DFT (r2SCAN) gives GeC3O8 (C2) a harmonic mean of the directional hole effective masses of 2.095 mₑ.

HSE06@PBE predicts that ZnHfP2 (R3m) has a computed energy gap of 1.25 eV.

PBE+D2 predicts that an isolated sheet of H2MnO2 (+1% in-plane biaxial strain) has a CBM depth below vacuum of 1.86 eV.

As measured, unstrained HfS2 (P-3m1) has a band gap of 2.02 eV (300 K, transmittance and thermoreflectance). GW (G0W0 from LDA) gives 1T-HfS2 (P-3m1) (+1.6% biaxial strain in the (0001) plane) a computed energy gap of 1.99 eV.